LAK run on Ba3PtN (Pm-3m) finished: electronic DOS in a window of about ±0.2 eV centered on the Fermi energy = 0.478 states/eV per atom
r2SCAN run on KBaSF (P4/nmm) finished: hole effective mass (harmonic mean over directions) = 1.750 m0
r2SCAN run on VRuTaO6 (P42nm) (remark: doubtful) finished: mean atomic volume = 10.7 Å³/atom
PBEsol run on NaCaLuH6 (P-6) finished: wavenumber of the lowest-lying optical phonon at the Brillouin zone centre (negative if imaginary) = 46.60 cm⁻¹, ⟨ε∞⟩ = 4.761, long-wavelength refractive index n∞ averaged over polarisation directions = 2.182, linear birefringence (e-ray index minus o-ray index) = 0.024
SevenNet-0 (machine-learned potential) run on Ba2GaSi (Amm2) finished: mean atomic volume = 33.9 Å³/atom
r2SCAN run on In5Al2P7 (R3m) finished: mean atomic volume = 24.2 Å³/atom
HSE06+D3(BJ) run on CS2 (R-3c), at 8 GPa (remark: without LO-TO splitting) finished: highest phonon wavenumber at q = 0 (without LO–TO splitting) = 1628 cm⁻¹; vs expt.: CS2 (Cmce) at ambient pressure: highest zone-centre phonon = 1530 cm⁻¹ (ATR infrared)
PBEsol run on Ba3Lu2S6 (I4/mmm) (remark: without LO-TO splitting) finished: highest phonon wavenumber at q = 0 (without LO–TO splitting) = 360 cm⁻¹
evGW0@PBEsol run on scheelite LaNbO4, -1.5% uniaxial strain along [001] finished: calculated minimum direct band gap = 6.508 eV; vs expt.: unstrained LaNbO4 (monoclinic fergusonite, C2/c): band gap = 4.35 eV (powder, UV-vis diffuse reflectance)
r2SCAN run on SrGaB2S2O4 (P-1) (remark: doubtful: the cell and its end members may not have kept one structure) finished: E_mix (ref. SrGaB2O6 and SrGaB2S6, both R-3) = -75.30 meV per atom
PBEsol run on Zr2AgAl (P4/mmm), +1.5% uniaxial strain along [110] finished: wavenumber of the lowest-lying optical phonon at the Brillouin zone centre (negative if imaginary) = 112.0 cm⁻¹
EAM (force field) run on Ti8Ni2AgPd (I4/mmm) finished: bulk elastic modulus = 111 GPa
r2SCAN run on Sr4CoCuAg2N2 (I4/mmm) (remark: without LO-TO splitting) finished: highest phonon wavenumber at q = 0 (without LO–TO splitting) = 733 cm⁻¹
HSE06 run on Li2CdGeSe2Te2 (Fmm2), +2% biaxial strain in the (010) plane finished: wavenumber of the lowest-lying optical phonon at the Brillouin zone centre (negative if imaginary) = 44.82 cm⁻¹
MACE-MPA-0 (machine-learned potential) run on Zr3O2S (P63/mmc) (remark: without LO-TO splitting) finished: highest phonon wavenumber at q = 0 (without LO–TO splitting) = 343 cm⁻¹
HSE06 run on LuVO4 (Cmcm) finished: calculated minimum direct band gap = 4.851 eV; vs expt.: LuVO4 (I41/amd): band gap = 3.8 eV (single crystal)
r2SCAN run on ferroelectric orthorhombic HfO2, -2% biaxial strain in the (001) plane finished: mean atomic volume = 10.8 Å³/atom; vs expt.: unstrained HfO2 (P21/c): volume = 11.53 Å³/atom (diffraction)
r²SCAN+rVV10+SOC run on Sn3Pt2S8Se2 (P3m1), -0.5% uniaxial strain along [11-20] finished: strain energy = 0.232 meV per atom, σ_uniaxial (tensile > 0) = -0.683 GPa
PBEsol run on YLu3Sb2S2 (Cm) (remark: without LO-TO splitting) finished: highest phonon wavenumber at q = 0 (without LO–TO splitting) = 267 cm⁻¹
PBEsol run on Ga2Al3O8 (C2/m), -2% biaxial strain in the (010) plane finished: electronic DOS in a window of about ±0.4 eV centered on the Fermi energy = 0.354 states/eV per atom, strain energy = 8.419 meV per atom, mean in-plane stress (negative in compression) = -7.142 GPa
GW (G0W0 from r²SCAN) run on Cu2TlBSe4 (I-4) finished: calculated bandgap = 0.43 eV
SevenNet-l3i5+D3(BJ) (machine-learned potential) run on Al2NP (Pmc21) finished: mean atomic volume = 14.2 Å³/atom
PET-OMat-S+D3(BJ) (machine-learned potential) run on CdHgZn2S4 (P-42m) finished: mean atomic volume = 22.3 Å³/atom
MS-B86bl run on Si3C (Pmn21) finished: electronic DOS in a window of about ±0.2 eV centered on the Fermi energy = 0.065 states/eV per atom